Task: estimate the LDA result for tetragonal Co3Ni5 [P4/mmm, #123].
Answer: average volume per atom 10 Å³/atom

Q: What does r²SCAN give for trigonal ordered In0.75Al0.25P0.5Sb0.5 [P3m1, #156]?
A: The average volume per atom is 29 Å³/atom.

Task: estimate the WC result for rutile HfO2 [P42/mnm, #136].
Answer: average volume per atom 12 Å³/atom
When HfO2 (P21/c) is measured, the volume is 11.53 Å³/atom (diffraction).

Q: What does GGA-PBEsol give for Pb2Cd2SSe3 [Cm] (at 4.5 GPa)?
A: The average volume per atom is 23 Å³/atom.

Task: estimate the TM result for TaNi6Sb [P4/mmm].
Answer: average volume per atom 12 Å³/atom

Task: estimate the PET-OMAD-S+D3(BJ) (machine-learned potential) result for tetragonal NaMgSb [P4/nmm, #129] (-1% uniaxial strain along [110]).
Answer: average volume per atom 25 Å³/atom
Experimentally, unstrained NaMgSb (P4/nmm) has a volume of 27.57 Å³/atom (diffraction).

Q: What does PBEsol+D3(BJ) give for LiHg2TlS4 [I-42m]?
A: The average volume per atom is 24 Å³/atom.

Task: estimate the HSE result for orthorhombic Hf2WSi2Ge [Cmmm, #65].
Answer: average volume per atom 17 Å³/atom

Task: estimate the r²SCAN result for tetragonal Ag5Cu2 [I4/mmm, #139].
Answer: average volume per atom 16 Å³/atom

Q: What does r2SCAN+rVV10 give for rhombohedral Zr2Mo2C3 [R-3m, #166]?
A: The average volume per atom is 13 Å³/atom.

Q: What does GGA-PBEsol give for Mg2AgAuS4 [Cmmm]?
A: The average volume per atom is 20 Å³/atom.

Q: What does r2SCAN-L give for trigonal Zr3Pt2NiGe3 [P3m1, #156]?
A: The average volume per atom is 19 Å³/atom.

Q: What does GGA-PBEsol give for monoclinic AgCu [P21/m, #11] (+1.5% uniaxial strain along [001])?
A: The average volume per atom is 14 Å³/atom.

Q: What does SevenNet-l3i5 (machine-learned potential) give for cubic Cs2LiInCl6 [Fm-3m, #225]?
A: The average volume per atom is 29 Å³/atom.
When Cs2LiInCl6 (R-3m) is measured, the volume is 28.02 Å³/atom (diffraction).

Q: What does HSE give for tetragonal CuBGeS4 [I-4, #82]?
A: The average volume per atom is 18 Å³/atom.

Q: What does GGA-PBEsol give for triclinic MgGaAlSe2TeS [P1, #1] (P1 order with 50% unlike pairs)?
A: The average volume per atom is 26 Å³/atom.